Calculated properties

formula  symmetry  case  functional  remark  result  experiment
In4AlN2As3  P1  neutral N interstitial, 30-atom cell  r²SCAN  -  largest shift of a host atom 0.611 Å  -
AgCuAlGaSe2Te2  #5  -  PET-MAD-S 1.6 (machine-learned potential)  -  volume 26 Å³ per atom  -
NiMoO4 (nickel molybdate)  #63  -  r²SCAN  -  formation energy -1.8 eV per atom  NiMoO4 (C2/m): formation enthalpy -251.3 kcal/mol (298 K)
Ta2O5  Pmmn  C substituting for O (site 3 of 3), 5% C  DD-PBE0  doubtful: the run may have ended in a false, metastable or unconverged electronic or spin state  theoretical widest gap near the Fermi level 0.237 eV; theoretical gap between filled and empty levels 0.000 eV; net spin moment of the cell 0.500 μB; largest spin moment on one atom 0.190 μB  undoped Ta2O5 (Amm2): band gap 4.0 eV (powder, diffuse reflectance)
Sr2TaO4  #139  neutral V_O (next to 2 Ta), periodic cell with 35 atoms  HSE06  -  density of states within about 0.4 eV of the Fermi level 0.118 states/eV per atom  -
Ni7Al3 (010)  #12  thickness t = 3.6 Å  r2SCAN+rVV10  -  work function 4.8 eV  -
MgAl2Se4  #121  -  PET-OMat-S+D3(BJ) (machine-learned potential)  -  volume 24 Å³ per atom  -
Pd2Ni3GeSi3  #38  -  r²SCAN  -  density of states within about 0.4 eV of the Fermi level 0.347 states/eV per atom  -
Ni2AuZn (100)  #59  thickness t = 8.5 Å  GAM  doubtful: the cells may differ in a second way, such as a distortion that only some of them made, so their differences needn't come from the stated change  work function 4.7 eV  -
ordered Hf0.5Zr0.5NbSn  #107  -  BLYP  -  theoretical band gap 0.0 eV  -
Ti3Nb2W2N7  P3m1  Pb substituting for W (site 2 of 2), 25% Pb  r2SCAN+SOC  -  density of states within about 0.4 eV of the Fermi level 0.374 states/eV per atom  -
PbSiGe6  #82  -  PET-OMat-S (machine-learned potential)  -  shear modulus (Hill average) 34.39 GPa; Young's modulus (Hill average) 84.66 GPa; highest zone-centre vibration of the computed cell 337.3 cm⁻¹; Poisson's ratio (Hill average) 0.231; longitudinal speed of sound in a polycrystal 4.239 km/s; transverse speed of sound in a polycrystal 2.507 km/s  -
Rb3As2  #15  -  PBEsol  -  volume 36 Å³ per atom  -
Co3TeO6  R3  Li substituting for Co (site 3 of 3), 1 in 12  HSE06  not the ground state  net spin moment of the cell 32.03 μB; largest spin moment on one atom 2.653 μB  -
GeSi3C3Sn  C2  P substituting for C (site 4 of 4), 1 in 12  r²SCAN  -  lattice constant a 10.75 Å; lattice constant b 4.880 Å; lattice constant c 9.676 Å; mean distance from the doped site to its 4 nearest neighbours 2.320 Å; change in volume per atom 3.347 %  -
Zr2PtPdGa2  #187  neutral V_Zr, 36-atom supercell, elemental reference states  PBEsol  doubtful  formation energy 2.5 eV  -
Nb2CuC  #194  neutral V_Cu, periodic cell with 32 atoms  PBEsol  -  density of states within about 0.4 eV of the Fermi level 0.667 states/eV per atom  -
BaFeSi3  #107  -  PBEsol  -  formation energy -0.3 eV per atom  -
TaVSn2Se8  P-1  -  r2SCAN+D3(BJ)  -  formation energy -0.6 eV per atom  -
Cd4Mg3ZnS2Te6  Cm  -  r²SCAN  -  hole mass (harmonic mean over directions) 0.353 m_e; energy of mixing from Cd2Zn2STe3 and Cd2Mg2STe3 in the P3m1 structure -20.15 meV/atom  -
Hf4VS9Te  #156  neutral Va_Hf (site 3 of 4), 45-atom supercell, elemental reference states  HSE06+D3(BJ)  doubtful: it includes the strain energy of another functional's geometry  formation energy 7.9 eV  -
TiNbCoSi2  #12  -  r2SCAN+rVV10  -  formation energy -0.8 eV per atom  -
Mg5ZnGe3O12  #1  -  HSE06  -  theoretical band gap 5.0 eV  -
Rh8ScSn15  #44  -  HSE06  -  density of states within about 0.4 eV of the Fermi level 0.305 states/eV per atom  -
Zr2TaSe5Te  #8  -  optPBE-vdW  doubtful: it includes the strain energy of another functional's geometry  formation energy -1.1 eV per atom  -
ZrCuSi2  P4/nmm  (100) surface, 5.5 Å film  rev-vdW-DF2  doubtful: it includes the strain energy of another functional's geometry  surface energy 2.1 J/m²  -
TiCoRhAl  #119  -  r²SCAN  -  density of states within about 0.4 eV of the Fermi level 0.328 states/eV per atom; spin polarisation near the Fermi level 95.29 %; shear modulus (Hill average) 99.40 GPa; Young's modulus (Hill average) 253.9 GPa; largest spin moment on one atom 1.241 μB; Poisson's ratio (Hill average) 0.277  -
Ca2Bi2SbPO8  #8  -  SevenNet-l3i5 (machine-learned potential)  -  volume 18 Å³ per atom  -
Sc10Ga3Sb3  #189  neutral V_Sc (next to 3 Ga, 3 Sb and 8 Sc), periodic cell with 32 atoms  PBEsol  -  density of states within about 0.4 eV of the Fermi level 0.827 states/eV per atom  -
CrSn2  #70  -  HSE06  not the ground state  largest spin moment on one atom 3.727 μB  -
hexagonal cadmium telluride  -  Ir_Cd, 1/18 substitution  HSE06  -  net spin moment of the cell 3 μB; largest spin moment on one atom 1.640 μB  -
WMo2Co2 (110)  #107  thickness t = 8.8 Å  mBEEF  -  net magnetic moment 0.4 μB per atom  -